Simulation summary

MgLuScB6 (P-6m2, No. 187) by TM => volume 10.1 Å³ per atom
Bi2PbSnO6 (R3, No. 146) by DFT-PBEsol => volume 15.7 Å³ per atom
Ag4AlGa3Te8 (Cm) by PET-OMat-S (machine-learned potential) => volume 32.1 Å³ per atom
Ba2Pd2Se3S (Pm, No. 6) by PET-OMat-S+D3(BJ) (machine-learned potential) => volume 27.1 Å³ per atom
ErMn2Ge2 (I4/mmm) by PET-OMat-S (machine-learned potential) => volume 16.6 Å³ per atom
WTi3C4 (I4/mmm) by DFT-PBEsol => volume 9.9 Å³ per atom
TaGe (P2_13, No. 198) by SevenNet-l3i5 (machine-learned potential) => volume 17.2 Å³ per atom
RuCo8 (I4/mmm, No. 139) by DFT-PBEsol => volume 10.7 Å³ per atom
Cd3Zn3S2Te4 (Pm, No. 6) by Stillinger-Weber (force field) => volume 27.8 Å³ per atom
Ca2LaInSe2S2 (P2/m, No. 10) by WC => volume 26.2 Å³ per atom
Ca4Bi2AsPO12 (Cm, No. 8) by DFT-PBEsol => volume 14.3 Å³ per atom
GaAl3SbPAs2 (Amm2, No. 38) by SCAN (remark: doubtful: the cell isn't fully relaxed) => volume 23.6 Å³ per atom
CaLaAl2Si2 (C2/m) by DFT (r2SCAN) => volume 22.8 Å³ per atom
Zr2Se (Cmcm) by DFT-PBEsol => volume 21.1 Å³ per atom [expt.: Zr2Se (Pnnm): volume = 19.98 Å³/atom (diffraction)]
Mg4Zn3HgF8 (R-3m, No. 166) by DFT-PBEsol => volume 16.7 Å³ per atom
Sc4RuPd2Zn (C2/m, No. 12) by DFT (r2SCAN) => volume 17.6 Å³ per atom
Al5In2GaSb4As4 (P1, No. 1) by HISS+SOC => volume 27.6 Å³ per atom
MgTiPd2 (Cmmm, No. 65) by DFT-PBEsol => volume 15.3 Å³ per atom
WP4 (C2/c) by r2SCAN+SOC => volume 16.3 Å³ per atom
ScAsS4 (I-4, No. 82) by PET-OMat-S (machine-learned potential) => volume 27.7 Å³ per atom
CsCuCdSe2 (Cmme, No. 67) by r2SCAN+rVV10 => volume 28.8 Å³ per atom
Sc3RuCoAl3Ga (P-6, No. 174) by MACE-MPA-0 (machine-learned potential) => volume 16.6 Å³ per atom
ScSi (scandium monosilicide) (Pnma, No. 62) by PET-MAD-S 1.6 (machine-learned potential) => volume 18.0 Å³ per atom
Sc6ReO12 (R-3, No. 148) by DFT-PBEsol => volume 11.2 Å³ per atom